Within r2SCAN, the (112) surface plane of Ni₁₂Pt₃Al (P4/mmm, no. 123) is found to have a WF of 4.69 eV. Within r2SCAN, the (010) surface of InIrO4 (P2/c) is found to have a WF of 5.40 eV. The (111) surface of antiperovskite Fe3RhN (Pm-3m) was studied in r2SCAN, where its WF equals 5.18 eV. The (114) surface plane of Ta₂VB₄ (Immm, no. 71) was studied in PBEsol, where its WF equals 4.02 eV. Within r2SCAN, the (111) surface plane of MoZn₃ (Pm-3m, no. 221) is found to have a WF of 4.56 eV. The (01-15) surface plane of Li₄F₃ (R-3m, no. 166) was studied in r²SCAN+D4, where its WF equals 2.02 eV. The (100) surface plane of ZrAu (P4/mmm, no. 123) was studied in r2SCAN, where its WF equals 4.15 eV. Within r²SCAN+rVV10, the (100) surface plane of Ti₄N₅ (I4/m, no. 87) is found to have a WF of 4.33 eV. Within r²SCAN+rVV10, the (110) surface of Pt (Fm-3m) is found to have a WF of 5.54 eV. As measured, it has a work function of 5.4 eV ((110) face). The (112) surface plane of platinum manganese (P4/mmm, no. 123) was studied in r2SCAN, where its WF equals 4.41 eV. Within r2SCAN, the (107) surface of Ta3Ni2 (I4/mmm) (no spin) is found to have a WF of 4.53 eV. The (100) surface of LaIr2 (Fd-3m) was studied in r2SCAN, where its WF equals 3.47 eV. Within r2SCAN, the (0001) surface plane of InTaS₂ (P-6m2, no. 187) is found to have a WF of 3.64 eV. Within RPBE, the (2-10) surface plane of Pd₁₃Sn₂ (P-1, no. 2) is found to have a WF of 4.82 eV. The (021) surface plane of NiV₉O₁₅ (P-1, no. 2) was studied in r²SCAN+rVV10, where its WF equals 3.92 eV. The (110) surface plane of Sc₃InO (Pm-3m, no. 221) was studied in r2SCAN, where its WF equals 3.28 eV.